DFT results

When Ti4Pt4In2BiSb [I-4, No. 82] is calculated with DFT-PBEsol, the polycrystalline P-wave velocity is 4.449 km s⁻¹, the S-wave velocity of the polycrystalline material is 2.211 km s⁻¹ and the Debye temperature derived from elastic moduli is 273.0 K.

When zincblende GaSb [F-43m, No. 216] is calculated with DFT-PBEsol, the direction-averaged lattice contribution to the thermal conductivity at 300 K is 31.86 W/m-K and the average lattice thermal conductivity of the isotopically pure crystal at 300 K is 32.71 W/m-K. Experimentally, GaSb (F-43m) has a thermal conductivity of 40 W/(m K) (300 K).

We ran WC on wurtzite ZnS [P63mc] (+2% biaxial strain in the (10-10) plane, other dimensions held) and found that its theoretical E_gap is 1.81 eV. In experiments on unstrained ZnS (2H, P63mc), the band gap is 3.91 eV (2 K, gap at Gamma).

We ran DFT (LDA) on ZrTe2 [R-3m, No. 166] (at p = 3 GPa) (remark: without LO-TO splitting) and found that its highest phonon wavenumber at q = 0 (without LO–TO splitting) is 232 1/cm.

When AgAu4Sn [F-43m, No. 216] is calculated with MACE-MPA-0 (machine-learned potential), the mean atomic volume is 20.5 Å³/atom.

We ran r²SCAN+D4 on CsAlS2 [Ama2, No. 40] (remark: doubtful: it includes the strain energy of another functional's geometry) and found that its heat of formation is -1.56 eV atom⁻¹.

We ran SevenNet-l3i5 (machine-learned potential) on Ta2Ru3Al [Cmmm, No. 65] (remark: doubtful: it relaxed to a cell whose proportions differ from the given one's by over 8%) and found that its B0 is 263 GPa.

We ran PET-OMat-S (machine-learned potential) on W3Zn2CdAl6 [Fmmm, No. 69] and found that its mean atomic volume is 15.5 Å³/atom.

When Zr2Ru [P-3m1, No. 164] (lattice parameters set to Ta2Ru values) is calculated with DFT-PBEsol (remark: without LO-TO splitting), the highest phonon wavenumber at q = 0 (without LO–TO splitting) is 243 1/cm.

When Co4Ni2Al3In3 [I4/mmm, No. 139] is calculated with PBEsol+SOC, the net magnetic moment μ is 0.15 μB/atom.

When InGa5As6 [R3, No. 146] is calculated with PET-MAD-S 1.6 (machine-learned potential), the lowest optical phonon frequency at Γ (imaginary shown as negative) is 58.76 1/cm.

We ran SCAN+rVV10 on In3Ga2AlP2As4 [P1] and found that its heat of formation is -0.36 eV atom⁻¹.